Computed values

formula, space group, theory, remark, result, lab value
rock-salt NaF, "Fm-3m, no. 225", DFT (LDA), -, average volume per atom 11.5 Å3/atom, "volume 12.44 Å³/atom (303 K, diffraction)"
Hg2BiI, R3m, DFT-PBE, -, ρ 7.161 g/cc; avg. NN distance rNN 2.953 Å; a-axis length 5.015 Å; c-axis length 23.54 Å; average I-site bond length (4 nearest neighbors) 3.298 Å, -
2H delafossite CuAlO2, -, DFT-PBEsol, without LO-TO splitting, maximum zone-center phonon frequency (no LO-TO splitting) 835 cm⁻¹, "CuAlO2 (delafossite 3R, R-3m): highest zone-centre phonon 773 cm⁻¹ (powder, 300 K, Raman spectroscopy)"
In5PAs4, "Cm, no. 8", SevenNet-l3i5 (machine-learned potential), -, bulk modulus B0 50 GPa, -